Calculations on Zr4PtCu (space group I422) ((100)-plane biaxial strain: -2%) with DFT (r2SCAN) yield a cell volume per atom of 19.4 Å³/atom.
Calculations on SnZn4Se5 (space group I4/mmm) with DFT (PBEsol) yield a cell volume per atom of 20.0 Å³/atom.
Calculations on MgCd2Y3Au2Ag (space group Ama2) with DFT (r2SCAN) yield a cell volume per atom of 22.7 Å³/atom.
Calculations on Cd5Se3Te2 (space group C2/m) (P = 1.5 GPa) with DFT (PBEsol) yield a calculated band gap of 0.00 eV. As measured, CdSe0.6Te0.4 (hexagonal, P63mc) has a band gap of 1.55 eV (film, optical absorption).
With PBEsol+D3(BJ), we obtain for Cu4CdHgSn2Te8 (space group Amm2) (P = 2 GPa) a calculated band gap of 0.00 eV.
With PBEsol+DMFT, we obtain for Ti4TaCrB4 (space group P3m1) a largest screened d-shell local moment in the paramagnetic phase of 1.092 μ_B, a max. d-shell μ_inst of 2.200 μ_B and a quasiparticle mass enhancement 1/Z of 1.555.
With DFT (r2SCAN), we obtain for CsGaTe2 (space group Ama2) a hole effective mass (harmonic mean over directions) of 0.914 m0.
With DFT (r2SCAN), we obtain for ytterbium dichloride (space group Pnnm) (remark: 4f levels left out) a calculated band gap of 6.32 eV.